{"formula": "NbMoRu2", "sg": "P4/mmm", "case": "+0.75% biaxial strain in the (100) plane", "xc": "PBEsol", "volume [A^3/atom]": 15}
{"formula": "hexagonal HfB2", "sg": "No. 191", "case": "at a pressure of 16 GPa", "xc": "PBE", "density of states within about 0.2 eV of the Fermi energy [states/eV per atom]": 0.089}
{"formula": "tetragonal BaSrTi2O6", "sg": "No. 123", "case": "uniaxial [001] strain of +1.5%", "expt.": "BaSrTi2O6 (alloy, Pm-3m): smallest direct gap 3.96 eV (film, optical transmittance)", "xc": "GLLB-SC", "calculated smallest direct gap [eV]": 3.974}
{"formula": "NiPt3Pd2Au2", "sg": "Fmm2", "case": "+2.25% biaxial strain in the (010) plane, other dimensions held", "xc": "PBE", "density of states within about 0.2 eV of the Fermi energy [states/eV per atom]": 1.406, "DOS spin polarization near E_F [%]": -45.33, "maximum site-projected spin moment [μB]": 0.883, "average in-plane stress (tensile positive) [GPa]": 8.424}
{"formula": "rhombohedral Ge2BiSbTe5", "sg": "No. 160", "xc": "r²SCAN+rVV10", "lattice parameter along the a axis [Å]": 4.233, "c-axis lattice parameter [Å]": 54.06, "theoretical density [g/cc]": 6.615, "average nearest-neighbor distance [Å]": 2.939}
{"formula": "monoclinic CrCo2NiB4", "sg": "No. 6", "xc": "PBEsol", "formation energy per atom [eV per atom]": -0.4}
{"formula": "monoclinic ZrGe3O8", "sg": "No. 6", "xc": "PBEsol", "formation energy per atom [eV per atom]": -2.1}
{"formula": "monoclinic VCuCl2F", "sg": "No. 10", "xc": "PET-OMat-S (machine-learned potential)", "maximum phonon frequency at Γ (simulation cell) [cm⁻¹]": 511.9}